PdPtS4 in P2_1/c, no. 14, in the PtPdSe4 lattice | r2SCAN+rVV10 | softest optical mode frequency at q = 0 (negative if unstable): 11.40 1/cm
AuAg3 in P-6m2 | rSCAN | calculated electronic band gap: 0.00 eV
Au3In in Pm-3m, no. 221 | r²SCAN (remark: without LO-TO splitting) | highest-frequency Γ mode without LO–TO splitting: 130 1/cm
IrScSi in P-62m, no. 189 | r²SCAN | heat of formation: -1.19 eV per atom
AsNaS2 in C2/c, no. 15 | PBEsol | electron band mass: 0.35 m0
ordered PbS0.25Se0.5Te0.25 in R3m, no. 160, 4 GPa | PBEsol (remark: doubtful: the gap is so narrow that the bands may be crossed or inverted) | calculated direct gap E_g,dir: 0.079 eV
CuP3Si2 in Imm2, no. 44 | LDA (remark: doubtful: it includes the strain energy of another functional's geometry) | heat of formation: -0.24 eV per atom
CuTaTi in P4/nmm, no. 129, 9 GPa | r²SCAN | volumetric strain: -5.023 %
ordered Mg0.6Zn0.4S0.6Se0.4 in R3m, no. 160, -0.75% uniaxial deformation along [1-100] | r²SCAN (remark: without LO-TO splitting) | highest-frequency Γ mode without LO–TO splitting: 391 1/cm
MgYAu2Cd2 in P-3m1, +1% biaxial strain in the (0001) plane | HSE06 | softest optical mode frequency at q = 0 (negative if unstable): 48.33 1/cm
Cd4Se5TeZn2 in Cm, no. 8 | PBEsol (remark: doubtful) | average ε_∞: 7.953 | polarization-averaged long-wavelength refractive index: 2.820
AuMo in Cmme, no. 67 | vdW-DF3-opt1 | DOS near E_F (about ±0.2 eV): 0.681 states/eV per atom | average Fermi velocity: 5.279 10⁵ m/s
ordered Mg0.25Zn0.25Cd0.5S0.5Se0.5 in Pm, no. 6 | r2SCAN+rVV10 | directionally averaged hole effective mass (harmonic mean): 0.391 m0 | formation energy referenced to the Pm phases of MgCd3S2Se2 and MgZn3S2Se2: 13.49 meV atom⁻¹
ordered PtS0.5Se0.5 in P-4m2, no. 115 | PET-OMAD-S (machine-learned potential) (remark: without LO-TO splitting) | highest-frequency Γ mode without LO–TO splitting: 417 1/cm
TlPbGaF6 in P3 | DSH | calculated electronic band gap: 7.33 eV
SY4 in R-3m, no. 166 | MACE-MPA-0 (machine-learned potential) | cell volume per atom: 28.9 Å^3/atom
FeRh10Ru in C2/m, no. 12 | r²SCAN (remark: not the ground state) | magnetic moment: 0.35 Bohr magnetons per atom
C3HfN3Ti5 in P4mm, no. 99 | PET-MAD-S 1.6 (machine-learned potential) | heat of formation: -1.53 eV per atom
Ba2NH (barium nitride hydride) in P-3m1, no. 164 | HISS+SOC | calculated electronic band gap: 2.74 eV
CsKO4Os in I-4, no. 82 | MACE-MPA-0 (machine-learned potential) | heat of formation: -1.53 eV per atom
ordered Mg0.5Cd0.5S0.5Te0.5 in P3m1, no. 156 | optPBE-vdW | softest optical mode frequency at q = 0 (negative if unstable): 39.24 1/cm
TaIrCoAl in R3m | N12 | magnetic moment: 0.00 Bohr magnetons per atom
ordered MgSnP1.5As0.5 in C2, no. 5, +2.25% (001) biaxial strain, out-of-plane dimension fixed | HSE06 | calculated electronic band gap: 1.62 eV
CrF6Rb in R-3, no. 148, -2.4% (0001) biaxial strain | MACE-MPA-0 (machine-learned potential) | softest optical mode frequency at q = 0 (negative if unstable): 10.17 1/cm
CdCl6Ta2 in C2/m, no. 12 | LDA (remark: doubtful) | DOS near E_F (about ±0.2 eV): 0.345 states/eV per atom
rock salt lead selenide, [110], [001] shear strain component = +1.5% | LDA | calculated electronic band gap: 0.00 eV; vs experiment: unstrained PbSe (Fm-3m): band gap = 0.27 eV (powder, diffuse reflectance)
AuGaSiSe4 in I-4 | TASK | directionally averaged hole effective mass (harmonic mean): 1.426 m0
Br4Cu2Zn in P-42m, no. 111 | r²SCAN (remark: without LO-TO splitting) | highest-frequency Γ mode without LO–TO splitting: 205 1/cm
Sr3SiO5 (tristrontium silicate) in P-43m, no. 215 | GW (G₀W₀@HSE06) | calculated direct gap E_g,dir: 5.323 eV
STe in P6_3/mmc, no. 194 | r²SCAN | DOS near E_F (about ±0.2 eV): 0.574 states/eV per atom | structural energy difference relative to the P1 form: 405.0 meV atom⁻¹
stannite-type Cu2GeHgTe4 | r²SCAN (remark: without LO-TO splitting) | highest-frequency Γ mode without LO–TO splitting: 223 1/cm
CdKLiSe2 in P3m1, no. 156 | PBEsol | softest optical mode frequency at q = 0 (negative if unstable): 60.27 1/cm